Simulation summary

With optB86b-vdW, we obtain for ZrTe2 (R-3m) (remark: without LO-TO splitting) a highest Γ-point phonon frequency of 210 1/cm.

With GGA-PBEsol, we obtain for Hg3SSe2 (P3m1, #156) (pressure: 2 GPa) a mean atomic volume of 26.7 A^3/atom.

Calculations on Ta2Hf (P6/mmm, #191) with GGA-PBEsol (remark: without LO-TO splitting) yield a highest Γ-point phonon frequency of 141 1/cm.

With HSE, we obtain for Sc3Al2N5 (R-3m) a calculated min. direct gap of 2.719 eV.

With GGA-PBEsol, we obtain for BaLaO2Cl (P4mm) (remark: without LO-TO splitting) a highest Γ-point phonon frequency of 395 1/cm.

Calculations on HgCu2SiSTe2Se (Cm, #8) (strained +2.4% in shear between [001] and [010]) with r²SCAN yield a ΔE vs. the undeformed cell of 1.188 meV atom⁻¹ and a τ_shear of 0.648 GPa.

Calculations on AlMoV2 (Immm, #71) with r²SCAN yield a mean atomic volume of 14.1 A^3/atom.

With r²SCAN, we obtain for Cs3AgTe (P63/m) (-1.5% uniaxial strain along [0001]) a mean atomic volume of 48.8 A^3/atom.

With PET-OMat-S (machine-learned potential), we obtain for SnCaTe2 (R-3m, #166) a C44 of 32.54 GPa, a ν_VRH of 0.250, a v_L (polycrystal) of 3.610 km s⁻¹, an isotropic aggregate V_S of 2.085 km s⁻¹ and a Debye temperature (elastic) of 214.1 K.

Calculations on InCsO2 (R-3m, #166) with r²SCAN yield an electron band mass of 0.31 m₀.

Calculations on silver gallium telluride (AgGaTe2) (C2, #5) with HSE yield a calculated band gap E_g of 0.53 eV. Experimentally, AgGaTe2 (chalcopyrite, I-42d) has a band gap of 1.31 eV (300 K, direct).

Calculations on GaAuTe2 (I-42d, #122) with SOGGA yield a C44 of 27.56 GPa, a ν_VRH of 0.340, a v_L (polycrystal) of 3.372 km s⁻¹, an isotropic aggregate V_S of 1.659 km s⁻¹ and a Debye temperature (elastic) of 180.4 K.

Calculations on Ga2Li2SeS3 (C2, #5) with WC yield an electron band mass of 0.30 m₀.

Calculations on AlIr2TaCa (I-4m2, #119) (fixed CaZrIr2Al cell) with GGA-PBEsol yield a ρλ product along [001] of 13.40 10⁻¹⁶ Ω m².

Calculations on MnY2ZnMg2 (I4mm, #107) with PET-OMat-S (machine-learned potential) yield an E_f of 0.00 eV per atom.

With r²SCAN+D3(BJ)-ATM, we obtain for YLi2RbCl6 (R-3, #148) (pressure: 4 GPa) a mean atomic volume of 24.4 A^3/atom.

Calculations on AlLaPAs (Cm, #8) with GGA-PBEsol (remark: without LO-TO splitting) yield a highest Γ-point phonon frequency of 444 1/cm.

Calculations on ScLaC (Pmmn, #59) with HSE yield a near-Fermi-level density of states (DOS, window half-width ≈ 0.2 eV) of 0.548 states/eV per atom.

With HISS, we obtain for delafossite copper indium oxide (remark: without LO-TO splitting) a highest Γ-point phonon frequency of 705 1/cm. When it is measured, the highest zone-centre phonon is 678 cm⁻¹ (3-layer polytype, powder, Raman).

Calculations on Ga3AgP2Se2 (P-4m2, #115) with PET-OMAD-S (machine-learned potential) yield a bulk modulus B of 67 GPa.

Calculations on PbSi7 (P3m1, #156) with SCAN+rVV10 yield a calculated band gap E_g of 0.00 eV.

Calculations on IrNbSi (F-43m, #216) with r²SCAN yield a bulk modulus B of 219 GPa.

With GGA-PBEsol, we obtain for BaLa2Cu (P4mm) (on the lattice of BaLa2Ag) a basal-plane resistivity scaling figure of merit (ρ_0λ) of 14.56 10⁻¹⁶ Ω m² and a ρλ product along [001] of 16.33 10⁻¹⁶ Ω m².

With GGA-PBEsol, we obtain for Cu4NiRu (P4/mmm, #123) a basal-plane resistivity scaling figure of merit (ρ_0λ) of 6.282 10⁻¹⁶ Ω m², a ρλ product along [001] of 15.69 10⁻¹⁶ Ω m², a ν_VRH of 0.343, a v_L (polycrystal) of 5.480 km s⁻¹, an isotropic aggregate V_S of 2.680 km s⁻¹ and a Debye temperature (elastic) of 396.6 K.